{"formula": "Tl2MnO2F", "sg": "C2/m", "xc": "r2SCAN meta-GGA", "net moment [μB/atom]": 0.00}
{"formula": "ordered Ba₀.₅Sr₀.₅Zr₀.₅Ti₀.₅O₃", "sg": "Pmmm", "xc": "WC", "volume [Å³/atom]": 13.3}
{"formula": "SnHfCa₂O₆", "sg": "Fm3̄m", "xc": "DFT (PBE)", "density [g/cm³]": 5.759, "mean distance to the nearest neighbour [Å]": 2.209, "lattice constant a [Å]": 8.173, "mean distance from the Ca site to its 12 nearest neighbours [Å]": 2.890}
{"formula": "pyrite-type HInO₂", "xc": "HSE06@PBE", "theoretical band gap [eV]": 3.27, "experimental value": "HInO2 (phase not stated): band gap = 3.7 eV"}
{"formula": "Zr3Ga2", "sg": "P4/mbm", "case": "on the lattice of Nb3Ga2", "xc": "DFT (PBE)", "mean distance to the nearest neighbour [Å]": 2.567, "mean distance from the Zr site to its first shell of neighbours [Å]": 2.723}
{"formula": "Dy9Nb4Ni", "sg": "P63/mmc", "xc": "DFT (PBE)", "energy of formation [eV/atom]": 0.06}
{"formula": "alpha-PbO2-type MgH₂", "case": "ε_biax = -1% in the (001) plane", "xc": "DFT (PBE)", "volume [Å³/atom]": 9.9, "experimental value": "unstrained MgH2 (P42/mnm): volume = 10.27 Å³/atom (diffraction)"}
{"formula": "InAuO", "sg": "Cmme", "case": "at 9 GPa", "xc": "PBE+D3", "volume [Å³/atom]": 17.4}